At the DFT (LDA) level, Mg₄PdAl [#97] shows a DOS near E_F (about ±0.2 eV) of 0.322 states/eV per atom.

According to DFT-r2SCAN, TiAg [#51] (+1.2% biaxial strain in the (010) plane) has a cell length a of 4.715 Å, a lattice constant b of 2.867 Å, a c-axis lattice parameter of 5.131 Å, a crystallographic density D_x of 7.456 g/cm^3, an average nearest-neighbor distance ⟨d_NN⟩ of 2.867 Å and a shortest Ag–neighbor distance in the first coordination shell of 2.867 Å.

According to r2SCAN+D3(BJ), ZrTiTe₄ [#12] (-1.2% uniaxial strain along [100]) has a lowest optical phonon frequency at Γ (imaginary shown as negative) of 56.62 1/cm.

According to SevenNet-0 (machine-learned potential), Na₂SiTeO₆ [#146] (remark: without LO-TO splitting) has a top zone-centre optical mode of 700 1/cm.

According to DFT-PBEsol, Pd₄Ni [#139] (+2% uniaxial strain along [110]) has a DOS near E_F (about ±0.2 eV) of 1.645 states/eV per atom, a spin polarization near E_F of -39.56 %, a maximum local spin moment of 0.910 μB, an E(ε) − E(0) of 2.264 meV per atom and a uniaxial stress (tension positive) of 2.522 GPa.

At the DFT-r2SCAN level, Ta₂MoZn [#123] shows a heat of formation of -0.09 eV atom⁻¹.

At the DFT-r2SCAN level, SrCdSn₂O₆ [#146] shows a mean atomic volume of 13.8 Å3/atom.

According to DFT-PBEsol, Mg₂ZrO₄ [#12] has a harmonic mean of the directional hole effective masses of 0.923 mₑ, an isotropic shear modulus μ (Hill approximation) of 59.11 GPa, a Hill-averaged Young's modulus of 154.8 GPa, a ν_VRH of 0.309, a v_L (polycrystal) of 7.548 km s⁻¹ and a polycrystalline transverse sound velocity of 3.966 km s⁻¹.

According to DFT-r2SCAN, In4As3P [Cm] has a mean atomic volume of 27.8 Å3/atom.

At the r2SCAN+D3(BJ) level, SiP [P-3m1] (+1% biaxial strain in the (0001) plane, other dimensions held) shows an average nearest-neighbor distance ⟨d_NN⟩ of 2.268 Å, a shortest P–neighbor distance in the first coordination shell of 2.268 Å and a largest P–ligand distance in the first coordination shell of 2.268 Å.

At the DFT-r2SCAN level, KAg₂SbSe₄ [#121] (+1% biaxial strain in the (100) plane, other dimensions held) shows a theoretical direct band gap of 0.908 eV.

Experiment gives PbO2 (P42/mnm) a volume of 13.88 Å³/atom (diffraction). According to PET-MAD-S 1.6+D3(BJ) (machine-learned potential), plattnerite (PbO₂) has a mean atomic volume of 14.0 Å3/atom.

According to DFT-r2SCAN, SrPb₂O₂Br₂ [#12] (on the lattice of SrPb2O2Cl2) has a theoretical E_gap of 2.67 eV.

At the HSE12s level, Ti₄AlSn [#12] shows a DOS near E_F (about ±0.2 eV) of 0.445 states/eV per atom.

According to GW (G0W0@r2SCAN), ZnCd₄SSe₄ [#44] (+1.5% shear strain between [100] and [010]) has a theoretical direct band gap of 1.625 eV.

According to mBEEF, MgLa₂ZrO₆ [#146] has a theoretical direct band gap of 4.881 eV.

According to PBEsol+D3, Sr₄Sb₂O [#107] (remark: doubtful) has a bulk modulus B_0 of 48 GPa.

According to DFT-PBEsol, ScPt₂Al [#194] (on the lattice of ScPt2Sn) has a theoretical E_gap of 0.00 eV.

According to rVV10, Rh3P3ICl5 [P31m] has a mean atomic volume of 21.7 Å3/atom.

At the PET-MAD-S 1.6 (machine-learned potential) level, InAl3As2Sb2 [Cm] shows an elastic Debye temperature θ_D of 279.6 K.

At the DFT-PBEsol level, Sc₃Al₃N₂O₆ [#12] shows a heat of formation of -2.75 eV atom⁻¹.

According to BLYP, MoAu₅ [#65] (remark: not the ground state) has a magnetization M of 0.35 μB per atom.

At the GAM level, Pb3SnSeTe3 [P4/mmm] (remark: without LO-TO splitting) shows a top zone-centre optical mode of 105 1/cm.

At the DFT-PBEsol level, BeHgZnS₃ [#44] (-0.75% biaxial strain in the (100) plane) shows a mean atomic volume of 19.0 Å3/atom.

According to DFT-PBEsol, BaSrNi4 [Immm] has a lowest optical phonon frequency at Γ (imaginary shown as negative) of 77.51 1/cm.

At the DFT (LDA) level, HfRuIrGa [#216] shows a mean atomic volume of 14.8 Å3/atom.

At the DFT-HSE06 level, NaAg₃ZrSe₄ [#215] shows a theoretical E_gap of 2.14 eV.

According to HSEsol, Ge2Si3 [R3m] has a theoretical direct band gap of 1.741 eV.

According to DFT-HSE06, orthorhombic CsSnBr₃ has a mean atomic volume of 38.5 Å3/atom.

At the DFT-PBEsol level, HgInBr [#216] shows a static dielectric constant ε_0 of 20.4.

According to DFT-r2SCAN, antifluorite K₂Te (+3% uniaxial strain along [001]) (remark: without LO-TO splitting) has a top zone-centre optical mode of 112 1/cm.

According to LAK, PtIn₂ [#225] has a DOS near E_F (about ±0.2 eV) of 0.379 states/eV per atom and a Fermi velocity averaged over the Fermi surface of 11.47 10⁵ m/s.